When tetragonal Al5Ni4Ti in P4/mmm (+2% biaxial strain in the (001) plane) is calculated with HSE12, the calculated band gap is 0.00 eV.
When tetragonal Lu2MoW in P4mm is calculated with r²SCAN, the cell volume per atom is 21.6 Å³/atom.
When hexagonal rhenium trioxide (ReO3) in P6/mmm is calculated with MACE-MPA-0 (machine-learned potential), the wavenumber of the lowest-lying optical phonon at the Brillouin zone centre (negative if imaginary) is 230.2 cm^-1.
When monoclinic Ag3Nb5 in C2/m is calculated with r²SCAN (remark: doubtful: the result may have an error that comes from the set-up or the analysis), the average distance from the Nb site to its first coordination shell is 3.010 angstrom.
When cubic Cu4MgZr in F-43m is calculated with r²SCAN, the calculated density is 7.145 g/cm^3, the mean nearest-neighbour distance is 2.614 angstrom, the a is 7.005 angstrom and the Mg-site bond length averaged over the 16 nearest neighbours is 2.936 angstrom.
We ran PBEsol+SOC on VMoPtNi in Pmmm and found that its density of states within about 0.2 eV of the Fermi energy is 0.920 states/eV per atom.
We ran MACE-MPA-0 (machine-learned potential) on tetragonal AuCrRh in P4/nmm (remark: not the ground state) and found that its incompressibility is 146 GPa.
When Ti5In4Ga in P4/mmm (-1.5% uniaxial strain along [110]) is calculated with r²SCAN, the cell volume per atom is 18.2 Å³/atom.
When rhombohedral Ge2IrPtSi2 in R-3m (+2.4% biaxial strain in the (0001) plane) is calculated with r2SCAN+rVV10, the density of states within about 0.2 eV of the Fermi energy is 0.222 states/eV per atom.
We ran MACE-MPA-0 (machine-learned potential) on Cd2SnPbP3Bi in P1 and found that its G_H is 8.94 GPa, its E_VRH is 24.70 GPa, its Poisson's ratio (Hill) is 0.382, its speed of sound (longitudinal, polycrystalline) is 2.811 km s⁻¹, its transverse acoustic velocity v_T in polycrystalline form is 1.228 km s⁻¹ and its elastic Debye temperature θ_D is 133.1 K.
We ran GAM on monoclinic S6TaW2 in Cm and found that its calculated band gap is 0.00 eV.
When trigonal CGe6Sn5 in P3m1 is calculated with PET-OMAD-S (machine-learned potential), the G_H is 18.70 GPa, the E_VRH is 50.23 GPa, the second-order elastic constant C11 is 71.78 GPa, the second-order elastic constant C12 is 42.47 GPa, the second-order elastic constant C13 is 37.15 GPa and the second-order elastic constant C33 is 107.0 GPa.
When orthorhombic CaPb2Te3 in Immm is calculated with LDA, the E_form is -0.84 eV atom⁻¹.
When tetragonal AlCo3Ga2 in I4/mmm (I4/mmm order with 56% unlike pairs) is calculated with r²SCAN, the cell volume per atom is 11.4 Å³/atom.
When tetragonal Mg2O3Zn in I4/mmm (-0.5% biaxial strain in the (100) plane) is calculated with HSE06@PBE, the calculated lowest direct bandgap is 5.122 eV.
In experiments on unstrained K2TeI6 (P21/c), the optical gap is 1.38 eV (optical). When tetragonal potassium hexaiodotellurate (K2TeI6) in I4/m (on the lattice of K2TeAt6) is calculated with GGA-PBEsol, the calculated band gap is 1.53 eV.